{"formula": "alpha-Ti3SiC2", "xc": "B3LYP", "elastic constant C33 [GPa]": 359, "elastic constant C44 [GPa]": 147, "elastic constant C66 [GPa]": 139}
{"formula": "marcasite-type RuAs2", "xc": "r2SCAN+D3", "formation energy [eV/atom]": -0.48}
{"formula": "S3 Ti1", "sg": "P2_1/m, No. 11", "xc": "RPBE", "calculated band gap [eV]": 0.29, "measured": "band gap 0.9 eV (77 K, photocurrent spectroscopy)"}
{"formula": "perovskite KCoF3", "sg": "Pm-3m, No. 221", "xc": "rVV10", "formation energy [eV/atom]": -2.39}
{"formula": "In1 P1 S4", "sg": "I-4, No. 82", "xc": "MS2", "calculated band gap [eV]": 2.85, "measured": "band gap 3.44 eV"}
{"formula": "β-AgI", "xc": "PBE+D3", "formation energy [eV/atom]": -0.15, "measured": "formation enthalpy -14.9 kcal/mol, or -0.323 eV/atom (hexagonal)"}
{"formula": "chalcocyanite (CuSO4)", "xc": "revTPSS", "volume [Å³/atom]": 11.7, "measured": "volume 11.27 Å³/atom (100 K, diffraction)"}
{"formula": "NdB4", "sg": "P4/mbm", "xc": "LDA", "formation energy [eV/atom]": -0.59, "measured": "formation enthalpy -266 kJ/mol (give or take 0.016, at 298 K)"}
{"formula": "Cr", "sg": "Im-3m, No. 229", "xc": "vdW-DF2", "lattice constant a [Å]": 2.918, "measured": "a = 2.88 Å (bulk)"}
{"formula": "alpha-SnS", "sg": "Pnma, No. 62", "xc": "revPBE+D3", "lattice constant a [Å]": 11.063, "lattice constant b [Å]": 3.986, "lattice constant c [Å]": 4.200, "measured": "a = 11.19, b = 3.98, c = 4.33 Å (295 K, synchrotron powder XRD, on the paper's own axes)"}
{"formula": "H3 In1 O3", "sg": "R-3, No. 148", "xc": "PBE0", "lattice constant a [Å]": 11.332, "lattice constant c [Å]": 6.870}
{"formula": "Ba2 Cu1 O6 Te1", "sg": "C2/m, No. 12", "xc": "r2SCAN0", "calculated band gap [eV]": 4.93}
{"formula": "Au3 Ho1", "sg": "Pmmn, No. 59", "xc": "r2SCANh", "formation energy [eV/atom]": -0.78}
{"formula": "Sc5Pb3", "sg": "P63/mcm", "xc": "LDA", "lattice constant a [Å]": 8.353, "lattice constant c [Å]": 6.027, "measured": "a = 8.467, c = 6.158 Å (diffraction)"}
{"formula": "Ga2 Y1", "sg": "P6/mmm, No. 191", "case": "on the r2SCAN structure", "xc": "RPA", "cohesive energy [eV per atom]": 3.98}
{"formula": "rock-salt YS", "xc": "PBEsol, at 300 K with vibrations, on the crystal relaxed again in that", "volume [Å³/atom]": 20.6, "measured": "volume 20.65 Å³/atom (diffraction)"}